Simulation summary

r²SCAN+D3(BJ) gives AlBP2 in P3m1 a formation enthalpy of -0.29 eV atom⁻¹.

PBEsol0 gives Sn2Ge2SSe3 in Pm (under an applied pressure of 4 GPa) a calculated Eg (direct) of 1.852 eV.

PBEsol gives Zn3S2Se in Imm2 a density ρ of 4.646 g cm⁻³, a mean distance to the closest neighbouring atom of 2.337 Å, a cell length a of 3.852 Å, a cell parameter along the b axis of 11.56 Å, a unit-cell edge length c of 5.446 Å and a mean distance between the zinc site and the 4 closest atoms of 2.360 Å.

WC gives Y2ScAlO6 in P-6m2 an electron band mass of 0.89 m_e.

CHGNet 0.3.0 (machine-learned potential) predicts that SnGeO4 in Cmmm (+0.5% uniaxial strain along [100]) has a strain energy Es of 0.266 meV atom⁻¹ and an applied uniaxial stress (σ > 0 for tension) of 1.444 GPa.

PBEsol gives neodymium oxide in P-3m1 a cell volume per atom of 14.5 A^3/atom. When Nd2O3 (P321) is measured, the volume is 15.35 Å³/atom (diffraction).

LAK gives yttrium niobate in P2/c (initial space group Pc) a calculated Eg (direct) of 4.210 eV. Experiment gives YNbO4 (monoclinic fergusonite, C2/c) a band gap of 4.55 eV (powder, UV-vis diffuse reflectance).

MS2 gives BaCaTi2O6 in P4mm (+2% strain applied along the [110] axis) a reciprocal of the direction-averaged inverse hole effective mass of 1.528 m_e.

PBE0 predicts that Cu2InAlO4 in P-3m1 has a calculated Eg of 2.91 eV.

PET-MAD-S 1.6 (machine-learned potential) predicts that 27R-silicon carbide in R3m has a cell volume per atom of 10.4 A^3/atom. Measurements on it find a volume of 10.34 Å³/atom (27-layer polytype, diffraction).

GW (G0W0 from PBE) predicts that titanium orthosilicate in Cmmm (fixed SnSiO4 cell) has a calculated Eg of 2.63 eV.

PBE predicts that CsLaHf2O6 in P4/mmm has a calculated Eg (direct) of 3.465 eV.

PBEsol gives In2AsSb in P-4m2 (remark: doubtful: the k-mesh, or the interpolation on it, may be too coarse) a G_VRH of 20.94 GPa, an E_VRH of 54.96 GPa, a second-order elastic constant C11 of 79.02 GPa, a second-order elastic constant C12 of 28.84 GPa, a Poisson's ratio (Voigt–Reuss–Hill average) of 0.312 and a Vickers hardness HV from an empirical formula of 3.162 GPa.

PET-MAD-S 1.6 (machine-learned potential) predicts that TiTaAl6 in P4/mmm (biaxially strained by -0.5% in the (001) plane) has a strain energy Es of 0.668 meV atom⁻¹ and a mean biaxial stress (tension positive) of -1.402 GPa.

MACE-MPA-0 (machine-learned potential) predicts that Hf4CrN5 in I4/m (biaxially strained by -2% in the (001) plane) has a cell volume per atom of 10.9 A^3/atom.

r2SCAN predicts that Ca2TiZrO6 in P4/mmm (remark: doubtful) has a reciprocal of the direction-averaged inverse hole effective mass of 1.327 m_e.

PBEsol gives La2Pt3Pd3 in P-4m2 (biaxially strained by -2% in the (100) plane) (remark: doubtful) an electronic density of states near the Fermi level (within about 0.2 eV) of 0.470 states/eV per atom.

r2SCAN gives rocksalt mercury telluride a cell volume per atom of 28.2 A^3/atom. In the lab, HgTe (F-43m) shows a volume of 33.50 Å³/atom (diffraction).

r2SCAN predicts that Ru2CuAl in Pmn2_1 (biaxially strained by +4.5% in the (001) plane) has an electronic density of states near the Fermi level (within about 0.2 eV) of 0.864 states/eV per atom.

PET-OMAD-S (machine-learned potential) predicts that GaAlNP in P3m1 has a G_VRH of 51.98 GPa, an E_VRH of 135.2 GPa, a second-order elastic constant C11 of 178.5 GPa, a second-order elastic constant C12 of 70.30 GPa, a second-order elastic constant C13 of 72.99 GPa and a second-order elastic constant C33 of 231.8 GPa.

PBEsol gives FeP in P63/mmc a lowest optical phonon frequency at Γ (imaginary shown as negative) of 153.9 cm⁻¹.

r2SCAN gives VWCN in R3m an electronic density of states near the Fermi level (within about 0.2 eV) of 0.424 states/eV per atom and a mean Fermi speed of 4.648 10⁵ m/s.

r2SCAN gives tetragonal rutile tin dioxide a second-order elastic constant C33 of 437.7 GPa, a second-order elastic constant C44 of 99.52 GPa, a Poisson's ratio (Voigt–Reuss–Hill average) of 0.295, a longitudinal sound velocity vl (polycrystalline) of 7.000 km/s, an aggregate shear-wave velocity VS of 3.772 km/s and a Debye temperature ΘD from the average sound velocity of 546.3 K. As measured, it has a C33 of 449 GPa (single crystal, ultrasonic pulse superposition), a C44 of 103.1 GPa (cassiterite (rutile structure), 298 K), a Poisson's ratio of 0.29 (single crystal, Voigt-Reuss-Hill average of ultrasonic elastic constants), a longitudinal speed of sound of 7.02 km/s (rutile), a transverse speed of sound of 3.809 km/s (single crystal, Voigt-Reuss-Hill average of ultrasonic elastic constants) and a Debye temperature of 570 K.

MACE-MPA-0 (machine-learned potential) gives a freestanding sheet of WTeSe a lowest optical phonon frequency at Γ (imaginary shown as negative) of -78.03 cm⁻¹.